Computed values

Compound, Symmetry, System, measured, Theory, Remark, Result
cesium pentaborate, Pnma, -, -, hybrid DFT (HSE06), -, enthalpy of formation -2.52 eV per atom
LaAu, Pnma, -, -, DFT (r2SCAN), -, mass density 10.10 g/cm3; decomposition energy (negative if stable) -73 meV/atom; cohesion energy 4.57 eV per atom; Fermi-level density of states 0.71 per eV per atom
rubidium peroxide, Immm, -, -, DFT (r2SCAN), -, mean atomic volume 22.1 Å³ per atom
La4YIrSb2, Pnma, -, -, DFT (r2SCAN), the magnetic order is undecided, max. atomic moment 0.03 Bohr magnetons; magnetic polarization J 0.01 T; magnitude of the spin polarisation P at the Fermi energy 9 %
MoOsBe4, F-43m, -, -, DFT (r2SCAN), -, net magnetization 0.00 Bohr magnetons per atom
MgPt6Cu, Fm-3m, -, -, DFT (r2SCAN), -, mean atomic volume 14.8 Å³ per atom
GaZr4N3, P6_3/mmc, dilute solid solution of rhodium, -, DFT (r2SCAN), -, rhodium heat of solution -0.03 eV; enthalpy of solution of Rh at saturation 1.22 eV; volume change per Rh solute atom -1.0 Å^3
Pt15OsSe16, Fmm2, -, -, DFT (r2SCAN), -, mean atomic volume 21.6 Å³ per atom
SrMnGe, P4/nmm, -, volume 24.24 Å³/atom (diffraction), DFT (r2SCAN), -, mean atomic volume 24.1 Å³ per atom
Bi2O2Te, I4/mmm, interstitial Ag, -, "the study of a defect (r2SCAN, against HSE06's band edges)", -, "defect formation energy for a midgap Fermi level, minimized over the allowed atomic chemical potentials 1.54 eV; interstitial E_f at EF = Eg/2 (elemental chemical potential) 1.54 eV"
GdBiTe3, R3m, -, -, r2SCAN+rVV10, the magnetic order is undecided, net magnetization 1.40 Bohr magnetons per atom
MnPd3Cu4, Pmm2, (112)-oriented surface, -, DFT (r2SCAN), -, surface energy 1.52 J m-2
HfZr3Mo8O32, C2, -, -, r2SCANh, -, enthalpy of formation -2.52 eV per atom
L12 Cu3Ag, Pm-3m, -, -, DFT (r2SCAN), -, net magnetization 0.00 Bohr magnetons per atom
DyPd2Ga, Pnma, -, -, DFT (r2SCAN), 4f moments left out, net magnetization 0.00 Bohr magnetons per atom
manganese pyroarsenate, C2/m, -, -, r2SCAN+U, -, shear modulus G 43 GPa; E 114 GPa
Ir3Si, I4/mcm, -, -, DFT (r2SCAN), -, net magnetization 0.00 Bohr magnetons per atom
Ca3CoMnO6, R-3c, -, -, DFT (r2SCAN), -, mass density 4.36 g/cm3; decomposition energy (negative if stable) -13 meV/atom; cohesion energy 5.45 eV per atom
Li4Pd2Sn, R-3m, -, -, r2SCAN+rVV10, -, shear modulus G 24 GPa; E 64 GPa
β-GeSe2, P21/c, interstitial Co, -, the study of a defect in HSE06 (with r2SCAN+rVV10's lattice and size correction), -, HSE06 donor charge transition level below the conduction band minimum 0.70 eV; acceptor transition level of the defect above the valence band maximum (HSE06) 1.97 eV; deepest defect level from the nearest band edge (HSE06) 0.70 eV
RbK2TbV2O8, P-3m1, -, -, "a search for hops corrected in HSE06 (with a learned potential, which alone relaxed some or all structures)", -, copper interstitial migration energy along the most favorable pathway (HSE06) 0.698 eV
SrIrIn2, Cmcm, -, -, DFT (PBEsol), -, mass density 9.01 g/cm3; decomposition energy (negative if stable) -31 meV/atom; Fermi-level density of states 0.45 per eV per atom
Ni2PtSi4, C2/m, -, -, DFT (r2SCAN), -, shear modulus G 81 GPa; E 211 GPa
Y16Rh15As, Fm-3m, (110)-oriented surface, -, DFT (r2SCAN), -, surface energy 1.31 J m-2